C6H16ClN (P31c): calculated and measured properties

Lattice constant a. Calculations give 8.161 Å with r2SCAN+D3(BJ). In the lab it is 8.254 Å (120 K, diffraction).

Volume. Calculations give 8.296 Å³/atom with rVV10, 8.31 Å³/atom with r2SCAN+D3(BJ), 8.27 Å³/atom with r2SCAN+rVV10 and 7.912 Å³/atom with CHGNet 0.3.0+D3(BJ) (machine-learned potential). Experiment gives 8.60 Å³/atom (120 K, diffraction).